Computed values

formula  space group  method  result  experiment
PbSc3C  Pm-3m, #221  PBEsol  ν_H 0.188; v_L (polycrystal) 5.798 km s⁻¹; S-wave velocity of the polycrystalline material 3.595 km s⁻¹; Debye temperature from elastic constants 447.5 K  -
Al4Sb3P  P-43m, #215  r2SCAN  ν_H 0.261; H_V (empirical estimate) 5.371 GPa; v_L (polycrystal) 5.327 km s⁻¹; S-wave velocity of the polycrystalline material 3.030 km s⁻¹; Debye temperature from elastic constants 334.2 K  -
AlSb  F-43m  r2SCAN+rVV10  ν_H 0.265; H_V (empirical estimate) 4.833 GPa; v_L (polycrystal) 4.873 km s⁻¹; S-wave velocity of the polycrystalline material 2.757 km s⁻¹; Debye temperature from elastic constants 296.0 K  Poisson's ratio = 0.33 (zincblende), Knoop hardness = 4 GPa, longitudinal speed of sound = 4.91 km/s, transverse speed of sound = 2.84 km/s, Debye temperature = 292 K
cubic TiPbO3  Pm-3m, #221  revTPSS  ν_H 0.270; v_L (polycrystal) 6.314 km s⁻¹; S-wave velocity of the polycrystalline material 3.546 km s⁻¹; Debye temperature from elastic constants 510.1 K  TiPbO3 (perovskite, P4mm): Poisson's ratio = 0.2 (ceramic, approximate); TiPbO3 (P4mm): Debye temperature = 337 K (polycrystal, calorimetric, specific heat)
rocksalt PbSe  -  PW91  ν_H 0.259; v_L (polycrystal) 3.260 km s⁻¹; S-wave velocity of the polycrystalline material 1.859 km s⁻¹; Debye temperature from elastic constants 196.9 K  Poisson's ratio = 0.29 (300 K, from measured sound speeds, ultrasonic pulse-echo), longitudinal speed of sound = 3220 m/s (NaCl type), transverse speed of sound = 1750 m/s (300 K, ultrasonic pulse-echo), Debye temperature = 138 K (cubic, single crystal)
PtCrTi2  Fm-3m, #225  r2SCAN  ν_H 0.325; v_L (polycrystal) 5.593 km s⁻¹; S-wave velocity of the polycrystalline material 2.849 km s⁻¹; Debye temperature from elastic constants 390.0 K  -
L12 LuAl3  Pm-3m  r2SCAN  ν_H 0.169; v_L (polycrystal) 5.641 km s⁻¹; S-wave velocity of the polycrystalline material 3.560 km s⁻¹; Debye temperature from elastic constants 445.1 K  -
alpha-Ge  -  rSCAN  ν_H 0.197; H_V (empirical estimate) 8.246 GPa; v_L (polycrystal) 5.254 km s⁻¹; S-wave velocity of the polycrystalline material 3.228 km s⁻¹; Debye temperature from elastic constants 372.9 K  Poisson's ratio = 0.28, Knoop hardness = 780 kgf/mm² (diamond, 300 K), longitudinal speed of sound = 5.41 km/s, transverse speed of sound = 3.1 km/s (293 K), Debye temperature = 370 K (diamond)